Computed values

PBE0@PBE run on SnSiO4 (P-421m) finished: calculated bandgap energy = 4.75 eV
PBEsol run on SnSi3 (Fmm2), (010) surface, 19.2 Å film, hydrogen-capped finished: calculated bandgap energy = 0.30 eV
r²SCAN run on Hf2Zr2Ni7Ge6 (Fmmm) finished: calculated bandgap energy = 0.00 eV
PBE run on (11-20) WC-type molybdenum monocarbide surface, 8.8-Å-thick slab finished: calculated bandgap energy = 0.00 eV [experiment: bulk MoC (phase not stated): band gap = 0 eV (a metal, no gap)]
HSE06 run on (1 1 0) half-Heusler ScPdSb surface, 6.7-Å-thick slab (remark: doubtful: the step to a band edge, which was taken from another method's bands, may not hold here) finished: calculated bandgap energy = 0.00 eV [experiment: bulk ScPdSb (F-43m): band gap = 0.23 eV]
LDA run on NiSi2P3, slab cut parallel to the (010) plane, thickness: approx. 11 Å, indexing: ordered cell finished: calculated bandgap energy = 0.00 eV
HSE06@PBE run on NaLaZn2Cd2P4 (Pm) finished: calculated bandgap energy = 1.33 eV
B3LYP run on calcite-type cadmium carbonate finished: calculated bandgap energy = 5.06 eV